Calculated properties

Q: What does HISS give for the (1 0 0) surface plane of CsNaTe [No. 129] (t_film = 7.9 Å)?
A: The calculated electronic band gap is 2.49 eV.

Q: What does HSEsol give for the (10-10) surface plane of Co2Fe2NiPt [No. 164] (t_film = 3.5 Å)?
A: The calculated electronic band gap is 0.00 eV.

Task: estimate the HISS result for the (11-20) surface plane of Ca2HN [No. 166] (t_film = 7.1 Å).
Answer: calculated electronic band gap 2.14 eV

Task: estimate the PBEsol+DMFT result for the (0 0 1) surface plane of CaCrO3 [No. 62] (t_film = 5.2 Å) (remark: not the ground state).
Answer: calculated electronic band gap 0.00 eV

Task: estimate the HSE06 result for the (1 0 0) surface plane of ScTeY [No. 129] (t_film = 6.3 Å).
Answer: calculated electronic band gap 0.00 eV

Q: What does PBEsol give for the (1 1 0) surface plane of In4PtSc5 [No. 123] (t_film = 9.2 Å)?
A: The calculated electronic band gap is 0.00 eV.

Q: What does HSEsol give for the (001) surface of BaAs2P [C2/m] (9.0 Å film)?
A: The calculated electronic band gap is 0.47 eV.

Q: What does HSE06 give for Cu4Si2TeSe5 [P1]?
A: The calculated electronic band gap is 1.29 eV.

Task: estimate the r2SCAN result for a (101) film of Hf2Ni2Ga (about 12 Å thick (on the ordered crystal's own axes), with Fe for the outermost Ni).
Answer: calculated electronic band gap 0.00 eV

Q: What does LDA (VWN) give for CrIr3 [No. 194]?
A: The calculated electronic band gap is 0.00 eV.

Q: What does LDA give for Al2Ga3N3P2 [No. 160]?
A: The calculated electronic band gap is 0.00 eV.

Task: estimate the HSE12s+SOC result for HfIrSb [No. 111].
Answer: calculated electronic band gap 0.00 eV

Task: estimate the TASK result for a film with its surfaces parallel to the (010) planes of As2Ga3P (~10 Å thick ({10-10} of the parent hexagonal lattice), outermost As replaced by Sb).
Answer: calculated electronic band gap 0.68 eV

Task: estimate the PBEsol result for TiCrMnAl [F-43m].
Answer: calculated electronic band gap 0.00 eV

Q: What does PBEsol give for Co3HgZn2Zr3 [No. 38]?
A: The calculated electronic band gap is 0.00 eV.

In the lab, bulk RhSc3 (phase not stated) shows a band gap of 0 eV (a metal, no gap).
Q: What does PBEsol give for the (0 1 0) surface plane of RhSc3 [No. 62] (t_film = 8.4 Å)?
A: The calculated electronic band gap is 0.00 eV.

Q: What does HISS give for the (0 0 1) surface plane of pyrite-type GeN2 (t_film = 4.7 Å)?
A: The calculated electronic band gap is 2.90 eV.

Q: What does PBEsol give for the (010) surface of Hg2Zn3Te5 [Cm] (4.4 Å film)?
A: The calculated electronic band gap is 1.77 eV.

Task: estimate the HISS result for Np2Rh9Ta [No. 164] (remark: doubtful: the cell isn't fully relaxed).
Answer: calculated electronic band gap 0.00 eV

Task: estimate the PBEsol result for the (110) surface of RuFeP4 [P2/m] (12.2 Å film).
Answer: calculated electronic band gap 0.00 eV

Task: estimate the HSE06 result for a (110) film of CaLa4Au5 (about 10 Å thick ({110} on the underlying cubic axes), with Li for the outermost Ca).
Answer: calculated electronic band gap 0.00 eV

Task: estimate the HSE06 result for the (0 1 0) surface plane of GePtZr2 [No. 11] (t_film = 7.8 Å).
Answer: calculated electronic band gap 0.00 eV

Task: estimate the r2SCAN result for the (100) surface of Rh3Pd [I4/mmm] (5.7 Å film).
Answer: calculated electronic band gap 0.00 eV

Task: estimate the HSE06 result for the (1 1 0) surface plane of MoRu3Si2 [No. 123] (t_film = 8.1 Å).
Answer: calculated electronic band gap 0.00 eV

Task: estimate the HSEsol result for Ag3AsS4 [No. 121].
Answer: calculated electronic band gap 1.44 eV

As measured, bulk AlHSiSr (P3m1) has a band gap of 0.63 eV (powder, optical absorption).
Q: What does GW (G0W0 from r2SCAN) give for the (11-20) surface plane of AlHSiSr [No. 156] (t_film = 8.4 Å)?
A: The calculated electronic band gap is 1.63 eV.

Q: What does HISS give for the (0 0 1) surface plane of GaLa2N3 [No. 15] (t_film = 17.8 Å)?
A: The calculated electronic band gap is 2.95 eV.

Task: estimate the HISS result for the (0 1 0) surface plane of Cl2FRb [No. 8] (t_film = 9.2 Å).
Answer: calculated electronic band gap 5.13 eV

Q: What does HSE06 give for a film with its surfaces parallel to the (101) planes of Ga2Sc2Zr (roughly 12 angstroms thick, using the ordered phase's crystallographic axes)?
A: The calculated electronic band gap is 0.00 eV.

Task: estimate the BEEF-vdW result for LaNbMnGe2 [I-4m2].
Answer: calculated electronic band gap 0.00 eV

Task: estimate the HSE06 result for PbGe3Se6 [Pm].
Answer: calculated electronic band gap 0.00 eV

Q: What does HSE12 give for the (100) surface of Ag4Al5 [P-1] (4.0 Å film)?
A: The calculated electronic band gap is 0.00 eV.